First-principles data

Crystal & Symmetry & System & Method & Remark & Result & lab value \\
\hline
Ca3LaGe8 & P-4m2 & -0.5% biaxial strain in the (100) plane & PET-OMAD-S (machine-learned potential) & - & volume 22.9 Å³/atom & - \\
CaSO4 & F-43m & - & DFT (r2SCAN) & - & theoretical band gap 5.75 eV & - \\
VNbTa2O10 & Amm2 & - & PET-MAD-S 1.6 (machine-learned potential) & without LO-TO splitting & highest zone-center phonon frequency 1014 cm-1 & - \\
gallium bismuthide & F-43m & same cell size and shape as GaSb & PW91 & doubtful & density of states within about 0.2 eV of the Fermi level 0.066 states/eV per atom & - \\
MoHf2CN2 & P3m1 & - & PET-OMat-S (machine-learned potential) & - & volume 11.4 Å³/atom & - \\
ferroelectric orthorhombic zirconium oxide & - & (001) plane strained biaxially by -1% & rigid-ion Morse (force field) & - & lowest optical phonon at the zone centre (negative if imaginary) 181.5 cm⁻¹ & - \\
MgHgZnTe3 & P3m1 & - & PET-OMAD-S (machine-learned potential) & - & elastic constant C44 11.09 GPa; Poisson's ratio (Hill average) 0.352; longitudinal speed of sound in a polycrystal 3.143 km/s; transverse speed of sound in a polycrystal 1.504 km/s; elastic Debye temperature 158.7 K & - \\
TaNbC2 & R-3m & - & DFT (PBEsol) & - & density of states within about 0.2 eV of the Fermi level 0.340 states/eV per atom; mean Fermi velocity 7.492 10⁵ m/s & - \\
Bi-IV & Cmce & -1.5% biaxial strain in the (100) plane & PET-OMat-S (machine-learned potential) & - & volume 32.2 Å³/atom & unstrained Bi (R-3m): volume 35.07 Å³/atom (78 K, diffraction) \\
ordered Cd0.5Zn0.5Te & P-4m2 & uniaxial [001] strain of -1.6% & HSE06@PBE & - & theoretical band gap 1.49 eV & - \\
hexagonal diamond silicon & - & - & DFT (r2SCAN) & - & theoretical band gap 0.52 eV & band gap 1.2 eV (4-layer polytype, optical transmission) \\
BaSrZr2O6 & P4/mmm & +1% biaxial strain in the (001) plane & DFT (r2SCAN) & - & mean electron effective mass 0.52 m_e & - \\
europium(II) hydride & Pnma & (001) plane strained biaxially by +1.5%, remaining dimensions unchanged & DFT (PBEsol) & - & largest spin moment on one atom 6.583 μB; energy relative to the unstrained cell 1.619 meV/atom; mean in-plane stress, positive in tension 1.693 GPa & - \\
NdRh3C & Pm-3m & -1.5% biaxial strain in the (001) plane & DFT (r2SCAN) & - & volume 14.7 Å³/atom & - \\
Al2LuYO6 & I-42m & - & DFT (r2SCAN) & doubtful & hole mass (harmonic mean over directions) 1.327 m_e & - \\
AuScSe2 & P3m1 & - & PET-MAD-S 1.6 (machine-learned potential) & - & volume 26.1 Å³/atom & - \\
stannic oxide & C2/c & - & GW (G₀W₀@PBE) & - & theoretical band gap 2.55 eV & SnO2 (phase not stated): band gap 3.6 eV (macroscopic bulk) \\
GaAlN2 & P3m1 & - & DFT (PBE) & - & lowest optical phonon at the zone centre (negative if imaginary) 182.8 cm⁻¹ & - \\
GeSiO4 & Cm & Cm order with 75% unlike pairs & DFT (PBE) & - & volume 19.1 Å³/atom & - \\
MoTiS4 & P-6m2 & at 2 GPa & DFT (LDA) & - & density of states at the Fermi level 0.300 states/eV per atom & - \\
La2FeHfS6 & Fm-3m & - & HSEsol & - & theoretical band gap 1.40 eV & - \\
cesium sodium indium chloride & Fm-3m & (001) plane strained biaxially by +1.6%, remaining dimensions unchanged & optB88-vdW & - & energy relative to the unstrained cell 2.695 meV/atom; mean in-plane stress, positive in tension 0.862 GPa & - \\
TiSnPb2O6 & P4mm & - & MACE-MPA-0+D3(BJ) (machine-learned potential) & - & volume 13.4 Å³/atom & - \\
GaInO3 & R3c & (0001) plane strained biaxially by -0.8% & DFT (PBEsol) & - & lowest optical phonon at the zone centre (negative if imaginary) 134.7 cm⁻¹ & - \\
SnHfCd4O8 & P2/m & - & MACE-MPA-0 (machine-learned potential) & - & bulk modulus 132 GPa & - \\
B3 aluminium phosphide & - & same cell size and shape as GaP & DFT (PBEsol) & - & theoretical smallest direct gap 3.309 eV & unstrained AlP (F-43m): smallest direct gap 3.55 eV (300 K) \\
wurtzite beryllium sulphide & - & - & DFT (PBEsol) & - & energy relative to the zinc blende structure 5.75 meV/atom & - \\
NiCoNb2Si2 & R-3m & same cell size and shape as W2CoNiSi2 & DFT (PBEsol) & - & theoretical band gap 0.00 eV & - \\
In2Ag2PF & P4mm & at 10 GPa & DFT (LDA) & - & lattice constant a 3.936 Å; lattice constant c 6.349 Å; density 8.363 g/cm³; mean distance to the nearest neighbour 2.415 Å; mean distance from the In site to its 12 nearest neighbours 2.823 Å & - \\
TiGe & F-43m & - & DFT (PBE) & - & volume 25.0 Å³/atom & - \\
Cd2PI & R-3m & - & MACE-MPA-0 (machine-learned potential) & - & lowest optical phonon at the zone centre (negative if imaginary) 16.95 cm⁻¹ & - \\
Zn3N2O8 & P2_1/c & - & revPBE+D3(BJ) & - & theoretical smallest direct gap 3.342 eV & - \\